Computed values

InGaTe2, sheet / GGA-PBEsol / average in-plane Young's modulus Y2D 46.27 N/m
trigonal Mg2S3SeZn2 (P3m1), +0.8% equibiaxial strain in (10-10) / HSE06@PBE / calculated min. direct gap 2.931 eV
CsCl-type AgCd / r²SCAN / cell volume per atom 19 Å3/atom; vs observed: volume = 18.46 Å³/atom (diffraction)
rhombohedral F3Ga2In2P3 (R3) / PET-MAD-S 1.6 (machine-learned potential) / enthalpy of formation -1.0 eV atom⁻¹
IrTe2 (Pnnm) / GGA-PBE / density of states N(E) averaged over approximately EF ± 0.2 eV 0.816 states/eV per atom / arithmetic mean of the Voigt and Reuss shear moduli 36.96 GPa / polycrystalline Young's modulus (Hill) 99.05 GPa
trigonal PtSe2Te4W2 (P3m1) / GGA-PBE (remark: doubtful: it includes the strain energy of another functional's geometry) / enthalpy of formation 0.0 eV atom⁻¹
orthorhombic Fe2O5Sr3 (Immm), -1% equibiaxial strain in (001) / GGA-PBEsol (remark: doubtful) / elastic strain energy 2.118 meV atom⁻¹
Ga2AlSbAs2 (I-4m2) / PET-OMAD-S (machine-learned potential) / single-crystal elastic constant C44 43.73 GPa / Poisson's ratio (Voigt–Reuss–Hill average) 0.260 / empirically predicted hardness HV 5.013 GPa / longitudinal wave velocity of the polycrystalline aggregate 4.559 km/s / shear sound speed (polycrystalline) 2.597 km/s / elastic Debye temperature θD 295.4 K